InNi3Mg4 (P4/mmm) / SCAN+rVV10 (remark: doubtful: it includes the strain energy of another functional's geometry) / E_form: -0.14 eV atom⁻¹
manganous oxide (R-3m), -3.6% biaxial strain in the (0001) plane / DFT (PBEsol) / atomic volume: 10.1 Å^3/atom [measured: unstrained MnO (Fm-3m): volume 11.02 Å³/atom (diffraction)]
TaNbMn (Imma), spins ferromagnetic / DFT (PBEsol) / magnetization M: 0.22 μB/atom
Sr2CoB2O6 (C2/m) / TPSS / computed energy gap: 1.13 eV [measured: band gap 3.5 eV (powder, UV-vis diffuse reflectance)]
AlFe3Ge2 (P6/mmm), spins ferromagnetic / rMS-RPBEl / electronic density of states near the Fermi level (within about 0.4 eV): 0.468 states/eV per atom / DOS spin polarization near EF: -46.81 % / maximum atom-resolved spin moment: 1.648 μ_B
ZrKS2 (R-3m) / DFT (PBEsol) / B0: 62 GPa
V3Se4 (P-1), +2.25% uniaxial strain along [100] / DFT (r2SCAN) (remark: doubtful) / electronic density of states near the Fermi level (within about 0.4 eV): 0.532 states/eV per atom / maximum atom-resolved spin moment: 2.036 μ_B
VTiMnO4 (Cm) / DFT (PBEsol) / cell parameter a: 10.36 Å / b: 2.926 Å / c: 5.316 Å / mass per unit volume: 5.066 g cm⁻³ / nearest-neighbor distance averaged over all atoms: 1.982 Å / lattice angle β of the conventional cell: 117.6 deg
MgHgS2 (Cm), -2% biaxial strain in the (001) plane / hybrid DFT (HSE06) / cell parameter a: 13.33 Å / b: 4.033 Å / c: 7.188 Å / mass per unit volume: 5.028 g cm⁻³ / nearest-neighbor distance averaged over all atoms: 2.462 Å / shortest Hg nearest-neighbour distance: 2.547 Å
BiCdBaCl (P4/nmm) / DFT (PBEsol) / electronic density of states near the Fermi level (within about 0.2 eV): 0.064 states/eV per atom / shear modulus (VRH average): 12.99 GPa / Young's modulus E in the Hill approximation: 34.42 GPa / elastic stiffness constant C11: 65.06 GPa / elastic stiffness constant C12: 24.20 GPa / elastic stiffness constant C13: 22.57 GPa
antimony selenide iodide (Pnma), +1.5% biaxial strain in the (001) plane / rev-vdW-DF2 / energy difference ΔE with respect to the unstrained lattice: 1.532 meV per atom / average of the two in-plane principal stresses (tension taken as positive): 0.517 GPa
elemental tin (Cmcm), -3% biaxial strain in the (001) plane / DFT (r2SCAN) / distance from tin to the furthest atom in its first coordination sphere: 2.878 Å / out-of-plane strain normal to (001): 2.162 %
Rb2TeSeS4 (P1), +1.2% uniaxial strain along [001] / hybrid DFT (HSE06) / cell parameter a: 6.304 Å / b: 6.253 Å / c: 7.445 Å / mass per unit volume: 3.210 g cm⁻³ / nearest-neighbor distance averaged over all atoms: 2.463 Å / shortest Te nearest-neighbour distance: 2.614 Å
WNb (Cmmm) / DFT (r2SCAN) / atomic volume: 16.8 Å^3/atom
CuPt2Zr (I4/mmm) / DFT (PBEsol) / atomic volume: 15.4 Å^3/atom
Sn2V2S7Se (P3m1) / rVV10 (remark: without LO-TO splitting) / highest optical phonon frequency at Γ: 362 1/cm